DFT results

- cubic BaTiO$_{3}$ (Pm$\bar{3}$m), input space group Pmmm, No. 47: PBEsol total energy with respect to the Pm$\bar{3}$m structure 0.06 meV/atom
- Co1 Pd1 Sn1 Ti1 (F$\bar{4}$3m), pressurized to 15 GPa: PBE+SOC density of states within about 0.2 eV of the Fermi energy 0.899 states/eV per atom, mean Fermi speed 2.334 10⁵ m/s
- MoP (P63/mmc), -1.5% uniaxial strain along [1-100]: PET-OMAD-S (machine-learned potential) average volume per atom 14 Å³/atom; vs observed: unstrained MoP (P-6m2): volume 14.35 Å³/atom (diffraction)
- SnGe5Te3Se3, sheet: r²SCAN average electron effective mass 0.17 m_e
- PbHgTe2 (R-3m), at 4 GPa: PBE average volume per atom 30 Å³/atom
- H2 O6 Te1 Zr1 (R$\bar{3}$), pressurized to 16 GPa: GLLB-SC calculated lowest direct band-gap energy E$_{dir}$ 6.079 eV
- Ge1 Sb4 Sn1 Te8 (C2/m), +2% biaxial strain parallel to (100): rev-vdW-DF2 cell length a 26.93 angstrom, b-axis lattice constant 4.416 angstrom, cell length c 7.668 angstrom, density 6.218 g/cm³, mean distance to the closest neighbouring atom 3.049 angstrom, minimum distance from Sb to its nearest neighbors 3.025 angstrom
- Al1 Ba2 O6 Ta1 (P4/mmm), +2% biaxial strain parallel to (001): PBEsol strain along the (001) plane normal -1.640 %
- Mg2 Se3 Sn1 (Immm): MACE-MPA-0+D3(BJ) (machine-learned potential) average volume per atom 23 Å³/atom
- MgHfInC (P-6m2): r²SCAN average volume per atom 18 Å³/atom
- O5 Sn1 W1 (Amm2): MACE-MPA-0 (machine-learned potential) average volume per atom 14 Å³/atom
- fluorite-type LaH$_{2}$: AM05 density of states within about 0.2 eV of the Fermi energy 0.309 states/eV per atom, mean Fermi speed 5.205 10⁵ m/s
- Co1 Fe3 Pd3 (I4mm): PBEsol density of states within about 0.2 eV of the Fermi energy 0.789 states/eV per atom, electron spin polarization in an energy window around E$_{F}$ -57.53 %, maximum spin magnetic moment on a single atom 2.798 μB
- Ba-I: optB86b-vdW density of states within about 0.4 eV of the Fermi energy 1.408 states/eV per atom, direction-averaged Drude plasma frequency 3.074 eV, direction-averaged ρλ 22.44 10⁻¹⁶ Ω m²
- S1 Se1 Sn1 (Cm), -2.4% biaxial strain parallel to (100): PBE+D3(BJ) cell length a 13.84 angstrom, b-axis lattice constant 3.668 angstrom, cell length c 8.544 angstrom, density 5.406 g/cm³, mean distance to the closest neighbouring atom 2.617 angstrom, minimum distance from Sn to its nearest neighbors 2.566 angstrom
- Cd1 Pt2 Zn1 (P4/mmm): r²SCAN formation energy per atom -0.5 eV/atom
- Al2 Ir1 Nb1 (I$\bar{4}$m2): MACE-MPA-0 (machine-learned potential) formation energy per atom -0.5 eV/atom
- Ag1 Ni1 (P$\bar{6}$m2): PET-OMat-S (machine-learned potential) lowest Γ-point phonon frequency excluding acoustic modes (imaginary reported as negative) 96.29 1/cm
- La1 Nb1 O4 (P$\bar{4}$m2), same cell size and shape as YNbO$_{4}$: GW (G0W0@PBE) calculated energy gap 2.0 eV; vs observed: unstrained La1 Nb1 O4 (monoclinic fergusonite, C2/c): band gap 4.35 eV (powder, UV-vis diffuse reflectance)
- Cd1 Ga4 O8 Zn1 (F$\bar{4}$3m): LDA average electron effective mass 0.21 m_e
- Al1 As3 Ga2 In1 Sb1 (Pmm2): GFN1-xTB (tight binding) average volume per atom 25 Å³/atom
- Cd1 Fe4 O7 (C2/c): PBE+U cell length a 13.53 angstrom, b-axis lattice constant 9.460 angstrom, cell length c 5.654 angstrom, lattice angle β of the conventional cell 107.6 °
- Ge1 Hf1 O4 (P$\bar{4}$2$_{1}$m): MACE-MPA-0 (machine-learned potential) formation energy per atom -2.7 eV/atom
- Pt1 Si4 Zr3 (Pm): LDA (remark: doubtful: it includes the strain energy of another functional's geometry) formation energy per atom -0.8 eV/atom
- Br8 Cd1 Li3 Na3 (C2/m): r²SCAN+D4 calculated lowest direct band-gap energy E$_{dir}$ 4.013 eV
- Ge13 Si3 (Cm): PBE average volume per atom 23 Å³/atom
- VMoC (P3m1), +0.5% biaxial strain in the (11-20) plane: PBE cell length a 2.992 angstrom, cell length c 4.599 angstrom, density 7.430 g/cm³, mean distance to the closest neighbouring atom 2.057 angstrom, minimum distance from V to its nearest neighbors 2.029 angstrom, d$_{max}$ from V to its first coordination shell 2.036 angstrom
- Bi1 Nb1 O6 Rb2 (Fm$\bar{3}$m): PBEsol compression modulus 142 GPa
- Cd1 O3 Sn1 (R32), +1.6% biaxial strain parallel to (11$\bar{2}$0): PBE average electron effective mass 0.14 m_e
- Mo2 Te8 Ti1 W1 (Pmm2), +1.5% [100] uniaxial strain, lateral dimensions fixed: optB88-vdW density of states within about 0.4 eV of the Fermi energy 0.421 states/eV per atom
- Hg1 O3 Ta1 (Pm$\bar{3}$m): PBEsol density of states within about 0.2 eV of the Fermi energy 0.304 states/eV per atom
- wurtzite ZnO (P63mc): BLYP formation energy per atom -1.5 eV/atom; vs observed: formation enthalpy -348.28 kJ/mol, or -1.8048 eV/atom (298.15 K)